DFT results

DFT-r2SCAN predicts that Fe2Ge3 (R-3c) has a net moment of 0.00 μB/atom. DFT-HSE06 gives CsNiAsO4 (R-3) a volume of 16.7 Å³/atom. r²SCAN+rVV10 gives AlB2-type zirconium boride a volume of 10.2 Å³/atom. In the lab, it shows a volume of 10.18 Å³/atom (diffraction). DFT-HSE06 predicts that zinc manganese oxide (ZnMn2O4) (I41/amd) has an energy of formation of -1.85 eV/atom. Measurements on ZnMn2O4 (I41/amd) find a formation enthalpy of -1337 kJ/mol (hetaerolite, 298.15 K).